First-principles data

According to N12, MgPbS<sub>2</sub> (space group R-3m) has a computed energy band gap of 1.01 eV. According to HSE06, FePd<sub>6</sub>Zn<sub>5</sub> (100) (space group C2/m) (6.5 Å thick layer) has a magnetic moment per atom of 0.33 μB per atom. At the HSE06 level, Hf<sub>2</sub>N (10-10) (space group P-3m1) (16.7 Å thick layer) shows a near-Fermi-level density of states (DOS, window half-width ≈ 0.2 eV) of 0.627 states/eV per atom. At the rev-vdW-DF2 level, a substitutional Ta impurity at the Nb site (site 1 of 2) in Nb<sub>3</sub>CN<sub>2</sub> (space group R32) (1 in every 24 substituted) shows a near-Fermi-level density of states (DOS, window half-width ≈ 0.4 eV) of 0.360 states/eV per atom. At the HSE06 level, ReB2-type RuB<sub>2</sub> (10-10) (space group P6<sub>3</sub>/mmc) (10.0 Å thick layer) shows a vacuum work function of 4.94 eV. According to HSE06, a substitutional Ag impurity at the Rh site (4-fold site) in La<sub>2</sub>Rh<sub>3</sub>CuAl<sub>4</sub> (space group P-4m2) (1 in every 12 substituted) has a near-Fermi-level density of states (DOS, window half-width ≈ 0.4 eV) of 0.590 states/eV per atom. At the MACE-MPA-0 (machine-learned potential) level, a neutral Cu-on-Ga antisite (site 1 of 2) in CuGa5Te8 (space group P-42m) (28-atom cell, from the pure elements) shows a formation energy of 0.67 eV. At the HSE06 level, a substitutional P impurity at the As site in In<sub>2</sub>AsSb (space group I-42d) (1 in every 8 substituted) shows a computed largest spacing between adjacent energy levels near the Fermi level of 0.283 eV and a computed occupied-unoccupied gap of 0.283 eV. As measured, InAs0.50Sb0.50 (alloy, zinc blende, F-43m) has a band gap of 0.11 eV (film, 5 K, magneto-infrared transmission).